DFT results

formula & space group & system & experimental value & theory & result \\
\hline
ScHO & F$\bar{4}$3m & - & - & an optimally tuned hybrid & calculated VBM–CBM gap 5.3 eV \\
Sc$_{4}$Si$_{7}$ & Fmm2 & - & - & r2SCAN meta-GGA & magnetic moment 0.0 μB per atom \\
BeGeN$_{2}$ & Pna2$_{1}$ & (210) surface plane & - & r²SCAN+rVV10 & surface energy per unit area 2.5 J m⁻² \\
ZnS & P42/mnm & - & ZnS (phase not stated): band gap = 3.67 eV & G0W0 with spin-orbit coupling & calculated VBM–CBM gap 3.8 eV \\
Li$_{2}$ZrBi$_{2}$ & P$\bar{3}$m1 & - & - & Meep, on r²SCAN & WGP ER (λ = 365 nm) 29.1 dB; wire grid polarizer transmission (365 nm) 65 % \\
BiTaTeO6 & Pna21 & - & - & r2SCAN meta-GGA & density ρ 7.91 g cm⁻³; decomposition energy ΔE$_{d}$ (compound minus competing phases) 1 meV per atom; atomization energy per atom 5.25 eV atom⁻¹ \\
ordered Ba$_{0.25}$Sr$_{0.75}$HfGeO$_{5}$ & P2 & - & - & r2SCAN meta-GGA & elastic shear modulus 41 GPa; Young's modulus 109 GPa \\
VO2F & Cc & - & - & r2SCAN meta-GGA & high-frequency relative permittivity 4.79; min ω$_{opt}$(Γ) 72 cm-1; highest phonon frequency at Γ with the non-analytical term correction 1054 cm-1; mean infrared-active phonon frequency 161 cm-1 \\
CuBSeS & Cc & - & - & r2SCAN meta-GGA & elastic shear modulus 61 GPa; Young's modulus 154 GPa \\
Y$_{2}$HfN$_{3}$ & Immm & - & - & r2SCAN meta-GGA & formation energy per atom -2.0 eV atom⁻¹ \\
La$_{2}$HfTiO$_{7}$ & Ima2 & - & - & r²SCAN, of the electrons alone, at long wavelengths & optical anisotropy Δn 0.011; optical refractive index 2.175 \\
Si$_{3}$Te$_{2}$O$_{12}$ & R$\bar{3}$ & (0001) surface plane & - & r2SCAN meta-GGA & surface energy per unit area 1.2 J m⁻² \\
LaAgSe$_{2}$ & P$\bar{4}$2$_{1}$m & - & - & perturbation theory (r²SCAN) & electronic dielectric constant supplied to AMSET 7.3 \\
antifluorite Be$_{2}$Si & - & - & - & DFT (PBEsol) & formation energy per atom 0.2 eV atom⁻¹ \\
inverse spinel MgIn$_{2}$S$_{4}$ & Imma & - & - & r²SCAN+rVV10 & formation energy per atom -1.1 eV atom⁻¹ \\
AgGe$_{2}$SbTe$_{4}$ & R$\bar{3}$m & temperature: 600, bands: hse06, doping: 21 & - & r²SCAN's bands fitted to HSE06's (with spin-orbit coupling) & HSE06+SOC band gap of the bands used (negative for band overlap) 0.23 eV \\
ScGeO & P4/nmm & (102) surface plane & - & r2SCAN meta-GGA & surface energy per unit area 1.0 J m⁻² \\
ZnCo$_{3}$S$_{4}$ & I$\bar{4}$2m & - & - & r2SCAN meta-GGA & maximum magnetic moment on an individual atom 2.24 μB; spontaneous magnetization 0.00 T; magnetic energy difference ΔE = E$_{other}$ − E$_{FM}$ (lowest-energy other order) -161 meV per magnetic atom \\
TiRe$_{2}$O$_{6}$ & P$\bar{3}$1m & - & - & HSE06 hybrid DFT & calculated direct band gap 0.15 eV \\
pyrite-type CuS$_{2}$ & - & - & volume = 16.17 Å³/atom (diffraction) & r2SCAN meta-GGA & volume per atom 16 Å³ per atom \\
MgPtO$_{3}$ & R$\bar{3}$ & temperature: 300 & - & Boltzmann equation in r²SCAN & orientation-averaged phonon thermal conductivity at 300 K from r²SCAN Boltzmann transport calculations 21.18 W/(m K); worst-direction phonon thermal conductivity k$_{ph}$ at 300 K (Boltzmann transport, r2SCAN) 13.75 W/(m K); κ$_{L}$ anisotropy (max/min) at 300 K from the r²SCAN phonon BTE 1.81; mean relative phonon linewidth at 300 K (BTE, r2SCAN) 0.83 %; relative coherence contribution to the lattice thermal conductivity at 300 K (BTE, r2SCAN) 0.97 % \\
LuZn$_{3}$Hf$_{3}$F$_{21}$ & P42$_{1}$2 & - & - & PBE0 & magnetic moment 0.0 μB per atom \\
Y2Au3Al5 & Ibam & - & - & r2SCAN meta-GGA & magnetic moment 0.0 μB per atom \\
tetragonal PbTiO3 & P4mm & - & - & r2SCAN meta-GGA & max. k_t² 50.2 %; highest longitudinal piezoelectric charge constant 105.3 pC/N; highest longitudinal piezoelectric stress constant 3.67 C/m2; highest e$_{31}$,f of a substrate-clamped film 2.62 C/m2; maximum piezoelectric voltage constant g$_{33}$ 282.7 mV m/N; maximum energy harvesting figure of merit e$_{31}$,f²/ε 18.6 GPa \\
Cs$_{2}$TlNiO$_{3}$ & P$\bar{1}$ & - & - & r²SCAN+U & maximum magnetic moment on an individual atom 1.81 μB; spontaneous magnetization 0.00 T; magnetic energy difference ΔE = E$_{other}$ − E$_{FM}$ (lowest-energy other order) -10 meV per magnetic atom \\
Ba$_{2}$Ir$_{3}$O$_{9}$ & I23 & - & - & r2SCAN meta-GGA & density ρ 7.82 g cm⁻³; decomposition energy ΔE$_{d}$ (compound minus competing phases) -6 meV per atom; atomization energy per atom 5.24 eV atom⁻¹; N(E$_{F}$) 0.33 per eV per atom \\
TaNiOs & Pnma & - & - & r2SCAN meta-GGA & compression modulus 273 GPa \\
TlAl3As4 & I-42m & - & - & r²SCAN+rVV10 & formation energy per atom -0.4 eV atom⁻¹ \\
CaCl2-type CaBr$_{2}$ & Pnnm & - & - & HSE06 hybrid DFT & calculated VBM–CBM gap 5.9 eV \\
BeAlBS$_{4}$ & I$\bar{4}$ & - & - & r2SCAN meta-GGA & density ρ 2.45 g cm⁻³; decomposition energy ΔE$_{d}$ (compound minus competing phases) 30 meV per atom; atomization energy per atom 4.56 eV atom⁻¹ \\
Ta$_{2}$Nb$_{4}$PtAl & Pmmm & (211) surface plane & - & r2SCAN meta-GGA & work function Φ 4.0 eV \\
MgTiVO$_{4}$ & P4$_{1}$22 & - & - & r²SCAN+U & compression modulus 166 GPa \\